Calculated properties

When cubic HfAu2Al (space group Fm-3m, cubic) is calculated with DFT-PBEsol, the polycrystalline Poisson's ratio ν (Hill average) is 0.424, the longitudinal wave velocity of the polycrystalline aggregate is 3.685 km/s, the vt (polycrystal) is 1.336 km/s and the Debye temperature ΘD from the average sound velocity is 174.2 K.

When GaAs is calculated with DFT-PBEsol, the polycrystalline Poisson's ratio ν (Hill average) is 0.243, the theoretical Vickers hardness (Hv, empirical model) is 6.504 GPa, the longitudinal wave velocity of the polycrystalline aggregate is 4.891 km/s, the vt (polycrystal) is 2.852 km/s and the Debye temperature ΘD from the average sound velocity is 332.7 K. Measurements on GaAs (F-43m) find a Poisson's ratio of 0.24, a Knoop hardness of 7.35 GPa (300 K), a longitudinal speed of sound of 5.12 km/s, a transverse speed of sound of 3.35 km/s (single crystal, 300 K, piezoelectrically active shear mode) and a Debye temperature of 348 K (zinc blende, from elastic constants).

When C15 LaNi2 (space group Fd-3m, cubic) is calculated with DFT-PBEsol, the polycrystalline Poisson's ratio ν (Hill average) is 0.367, the longitudinal wave velocity of the polycrystalline aggregate is 4.248 km/s, the vt (polycrystal) is 1.946 km/s and the Debye temperature ΘD from the average sound velocity is 260.4 K.

We ran DFT-PBEsol on fluorite CaF2 (at 8 GPa) and found that its polycrystalline Poisson's ratio ν (Hill average) is 0.323, its longitudinal wave velocity of the polycrystalline aggregate is 7.291 km/s, its vt (polycrystal) is 3.730 km/s and its Debye temperature ΘD from the average sound velocity is 539.4 K. In the lab, CaF2 (Fm-3m) at ambient pressure shows a Poisson's ratio of 0.283 (298 K, adiabatic, Hill average of single-crystal elastic constants, ultrasonic), a transverse speed of sound of 3.67 km/s (295.5 K, Hill average of single-crystal constants) and a Debye temperature of 470 K (calorimetric, fit at T near theta/2). In the lab, CaF2 (fluorite, Fm-3m) at ambient pressure shows a longitudinal speed of sound of 6.68 km/s (isotropic polycrystalline average).

When AlSb (space group F-43m) is calculated with PET-OMAD-S (machine-learned potential), the polycrystalline Poisson's ratio ν (Hill average) is 0.244, the longitudinal wave velocity of the polycrystalline aggregate is 4.521 km/s, the vt (polycrystal) is 2.632 km/s and the Debye temperature ΘD from the average sound velocity is 282.5 K. In experiments on it, the Poisson's ratio is 0.268 (isotropic average of measured elastic constants), the longitudinal speed of sound is 4.85 km/s (298 K), the transverse speed of sound is 2.84 km/s and the Debye temperature is 292 K.

When GaAl2BN4 (space group I-42m) (-0.8% biaxial strain in the (100) plane) is calculated with DFT-PBEsol, the polycrystalline Poisson's ratio ν (Hill average) is 0.244, the longitudinal wave velocity of the polycrystalline aggregate is 10.10 km/s, the vt (polycrystal) is 5.878 km/s and the Debye temperature ΘD from the average sound velocity is 923.8 K.

When cubic Na3Sb is calculated with DFT-PBEsol, the polycrystalline Poisson's ratio ν (Hill average) is 0.279.

When zinc blende CdSe (space group F-43m, cubic) (at 2 GPa) is calculated with DFT-PBEsol, the polycrystalline Poisson's ratio ν (Hill average) is 0.394, the longitudinal wave velocity of the polycrystalline aggregate is 3.698 km/s, the vt (polycrystal) is 1.549 km/s and the Debye temperature ΘD from the average sound velocity is 173.6 K. As measured, CdSe (P63mc) at ambient pressure has a Poisson's ratio of 0.37, a longitudinal speed of sound of 3.57 km/s (single crystal, low temperature, resonant Brillouin scattering), a transverse speed of sound of 1.54 km/s (300 K) and a Debye temperature of 181 K.

When cubic PdAl (space group P2_13, cubic) is calculated with DFT-PBEsol, the polycrystalline Poisson's ratio ν (Hill average) is 0.312, the longitudinal wave velocity of the polycrystalline aggregate is 5.815 km/s, the vt (polycrystal) is 3.038 km/s and the Debye temperature ΘD from the average sound velocity is 417.2 K.

We ran DFT-PBEsol on Li3Sb (space group Fm-3m) (at 4.5 GPa) and found that its polycrystalline Poisson's ratio ν (Hill average) is 0.205, its longitudinal wave velocity of the polycrystalline aggregate is 5.079 km/s, its vt (polycrystal) is 3.094 km/s and its Debye temperature ΘD from the average sound velocity is 409.7 K.

When cubic Li2O (space group Fm-3m, cubic) (at 5 GPa) is calculated with DFT-PBEsol, the polycrystalline Poisson's ratio ν (Hill average) is 0.190, the longitudinal wave velocity of the polycrystalline aggregate is 9.870 km/s, the vt (polycrystal) is 6.109 km/s and the Debye temperature ΘD from the average sound velocity is 1019 K.

When rock salt BaSe is calculated with DFT-PBEsol, the polycrystalline Poisson's ratio ν (Hill average) is 0.259, the longitudinal wave velocity of the polycrystalline aggregate is 3.737 km/s, the vt (polycrystal) is 2.131 km/s and the Debye temperature ΘD from the average sound velocity is 215.1 K.

When B2 ZrZn is calculated with DFT-PBEsol, the polycrystalline Poisson's ratio ν (Hill average) is 0.315, the longitudinal wave velocity of the polycrystalline aggregate is 5.045 km/s, the vt (polycrystal) is 2.620 km/s and the Debye temperature ΘD from the average sound velocity is 333.9 K.

We ran optB88-vdW on strontiofluorite (SrF2) and found that its polycrystalline Poisson's ratio ν (Hill average) is 0.298, its longitudinal wave velocity of the polycrystalline aggregate is 5.302 km/s, its vt (polycrystal) is 2.846 km/s and its Debye temperature ΘD from the average sound velocity is 371.4 K. In experiments on it, the Poisson's ratio is 0.29 (cubic, polycrystal, 293 K), the longitudinal speed of sound is 5.208 km/s (fluorite, 300 K, Hill average of single-crystal constants, ultrasonic pulse), the transverse speed of sound is 2.844 km/s (fluorite, 300 K, Hill average of single-crystal constants, ultrasonic pulse) and the Debye temperature is 372.8 K (fluorite, 300 K, from elastic constants, Hill average of single-crystal constants, ultrasonic pulse).

When rock salt KF is calculated with DFT-PBEsol, the polycrystalline Poisson's ratio ν (Hill average) is 0.272, the longitudinal wave velocity of the polycrystalline aggregate is 4.750 km/s, the vt (polycrystal) is 2.659 km/s and the Debye temperature ΘD from the average sound velocity is 333.1 K. Experimentally, it has a Poisson's ratio of 0.275 (NaCl structure, polycrystal, 298 K, Voigt-Reuss-Hill average of single-crystal constants, from single-crystal elastic constants), a longitudinal speed of sound of 4.63 km/s (NaCl structure, polycrystal, derived from elastic constants and density, VRH average), a transverse speed of sound of 2.571 km/s (rock salt, 295 K, Hill average of single-crystal constants, ultrasonic pulse) and a Debye temperature of 336 K (from elastic constants at 4.2 K).

When Au is calculated with DFT-PBEsol (remark: doubtful), the polycrystalline Poisson's ratio ν (Hill average) is 0.435 and the longitudinal wave velocity of the polycrystalline aggregate is 3.280 km/s. When it is measured, the Poisson's ratio is 0.42 (fcc) and the longitudinal speed of sound is 3200 m/s (typical value).

We ran DFT-PBEsol on Ti3Sb (space group Pm-3n) and found that its polycrystalline Poisson's ratio ν (Hill average) is 0.398, its longitudinal wave velocity of the polycrystalline aggregate is 5.103 km/s, its vt (polycrystal) is 2.099 km/s and its Debye temperature ΘD from the average sound velocity is 274.5 K. As measured, it has a Debye temperature of 251 K (polycrystal, calorimetric, T³ term of the low-temperature heat capacity).

We ran DFT-PBE on rock salt RbCl (at 1 GPa) and found that its polycrystalline Poisson's ratio ν (Hill average) is 0.306, its longitudinal wave velocity of the polycrystalline aggregate is 3.278 km/s, its vt (polycrystal) is 1.733 km/s and its Debye temperature ΘD from the average sound velocity is 175.7 K. As measured, RbCl (Fm-3m) at ambient pressure has a longitudinal speed of sound of 3.077 km/s (isotropic speed) and a Debye temperature of 165 K (calorimetric, limit T to 0 K). As measured, RbCl (cubic, Fm-3m) at ambient pressure has a Poisson's ratio of 0.29 (293 K, polycrystalline average calculated from single-crystal elastic data). As measured, RbCl (rock salt, Fm-3m) at ambient pressure has a transverse speed of sound of 1.653 km/s (300 K, Hill average of single-crystal elastic constants, ultrasonic pulse).

We ran DFT-PBEsol on c-BAs (+1.5% [111] uniaxial strain) and found that its polycrystalline Poisson's ratio ν (Hill average) is 0.139, its longitudinal wave velocity of the polycrystalline aggregate is 7.636 km/s, its vt (polycrystal) is 4.943 km/s and its Debye temperature ΘD from the average sound velocity is 674.5 K. In experiments on unstrained BAs (cubic, F-43m), the Poisson's ratio is 0.22. In experiments on unstrained BAs (zincblende, F-43m), the Debye temperature is 800 K.

When NaCl-type LaSb is calculated with DFT-r2SCAN, the polycrystalline Poisson's ratio ν (Hill average) is 0.253, the longitudinal wave velocity of the polycrystalline aggregate is 4.022 km/s, the vt (polycrystal) is 2.313 km/s and the Debye temperature ΘD from the average sound velocity is 233.0 K. Measurements on LaSb (Fm-3m) find a Debye temperature of 211 K.

When cubic antiperovskite Ca3NSb (+0.8% [001] uniaxial strain) is calculated with DFT-PBEsol, the polycrystalline Poisson's ratio ν (Hill average) is 0.165, the longitudinal wave velocity of the polycrystalline aggregate is 5.867 km/s, the vt (polycrystal) is 3.716 km/s and the Debye temperature ΘD from the average sound velocity is 432.5 K.

When CaO is calculated with DFT-PBEsol, the polycrystalline Poisson's ratio ν (Hill average) is 0.219, the longitudinal wave velocity of the polycrystalline aggregate is 8.072 km/s, the vt (polycrystal) is 4.842 km/s and the Debye temperature ΘD from the average sound velocity is 667.9 K. When it is measured, the Poisson's ratio is 0.218 (rock salt, single crystal, 298 K, Hill average from single-crystal constants, ultrasonic pulse), the longitudinal speed of sound is 8.15 km/s (rock salt, polycrystal), the transverse speed of sound is 4.812 km/s (lime, polycrystal, 298 K, 98% dense, ultrasonic interferometry) and the Debye temperature is 670 K (298 K, from elastic constants).

We ran DFT-PBEsol on K3AuO (space group Pm-3m) and found that its polycrystalline Poisson's ratio ν (Hill average) is 0.253, its longitudinal wave velocity of the polycrystalline aggregate is 3.136 km/s, its vt (polycrystal) is 1.804 km/s and its Debye temperature ΘD from the average sound velocity is 196.0 K.

When LiAg7 (space group Fm-3m) is calculated with DFT-PBEsol, the polycrystalline Poisson's ratio ν (Hill average) is 0.340, the longitudinal wave velocity of the polycrystalline aggregate is 3.957 km/s, the vt (polycrystal) is 1.946 km/s and the Debye temperature ΘD from the average sound velocity is 256.1 K.

When cubic Na2O (space group Fm-3m, cubic) is calculated with DFT-PBEsol, the polycrystalline Poisson's ratio ν (Hill average) is 0.229, the longitudinal wave velocity of the polycrystalline aggregate is 6.123 km/s, the vt (polycrystal) is 3.629 km/s and the Debye temperature ΘD from the average sound velocity is 495.5 K.

We ran DFT-r2SCAN on Cs2HfI6 (space group Fm-3m) and found that its polycrystalline Poisson's ratio ν (Hill average) is 0.264, its longitudinal wave velocity of the polycrystalline aggregate is 1.907 km/s, its vt (polycrystal) is 1.080 km/s and its Debye temperature ΘD from the average sound velocity is 100.1 K.

We ran DFT-PBEsol on L12 Pd3Ti and found that its polycrystalline Poisson's ratio ν (Hill average) is 0.289, its longitudinal wave velocity of the polycrystalline aggregate is 5.718 km/s, its vt (polycrystal) is 3.115 km/s and its Debye temperature ΘD from the average sound velocity is 424.7 K.

When rock salt BaTe ((001) in-plane biaxial strain of +2%) is calculated with DFT-PBEsol, the polycrystalline Poisson's ratio ν (Hill average) is 0.244, the longitudinal wave velocity of the polycrystalline aggregate is 3.141 km/s, the vt (polycrystal) is 1.828 km/s and the Debye temperature ΘD from the average sound velocity is 171.8 K.

We ran DFT-PBEsol on villiaumite (NaF) and found that its polycrystalline Poisson's ratio ν (Hill average) is 0.234, its longitudinal wave velocity of the polycrystalline aggregate is 5.728 km/s, its vt (polycrystal) is 3.374 km/s and its Debye temperature ΘD from the average sound velocity is 481.1 K. As measured, it has a Poisson's ratio of 0.24 (single crystal, 300 K, isotropic average of handbook single-crystal elastic constants), a longitudinal speed of sound of 5.66 km/s (rock salt, polycrystal), a transverse speed of sound of 3.323 km/s (NaCl structure, polycrystal, derived from elastic constants and density, VRH average) and a Debye temperature of 491.5 K (from elastic constants, ultrasonic elastic constants at low temperature).

We ran DFT-PBEsol on AlBN2 (space group P-4m2) (+1% biaxial strain in the (110) plane) and found that its polycrystalline Poisson's ratio ν (Hill average) is 0.221, its longitudinal wave velocity of the polycrystalline aggregate is 12.10 km/s, its vt (polycrystal) is 7.239 km/s and its Debye temperature ΘD from the average sound velocity is 1185 K.

When antifluorite Mg2Sn is calculated with PET-OMAD-S (machine-learned potential), the polycrystalline Poisson's ratio ν (Hill average) is 0.292, the longitudinal wave velocity of the polycrystalline aggregate is 4.533 km/s, the vt (polycrystal) is 2.455 km/s and the Debye temperature ΘD from the average sound velocity is 277.2 K. Experimentally, it has a Debye temperature of 340 K (from elastic constants, from measured elastic constants).

When diamond cubic Si (space group Fd-3m) is calculated with DFT-PBE, the polycrystalline Poisson's ratio ν (Hill average) is 0.215, the theoretical Vickers hardness (Hv, empirical model) is 9.466 GPa, the longitudinal wave velocity of the polycrystalline aggregate is 8.696 km/s, the vt (polycrystal) is 5.242 km/s and the Debye temperature ΘD from the average sound velocity is 631.1 K. When Si (Fd-3m) is measured, the Poisson's ratio is 0.23 (substrate), the Knoop hardness is 1150 kgf/mm² (diamond, 300 K), the longitudinal speed of sound is 9.1 km/s, the transverse speed of sound is 5.32 km/s (298 K, quasi-isotropic) and the Debye temperature is 649 K (0 K, from elastic constants).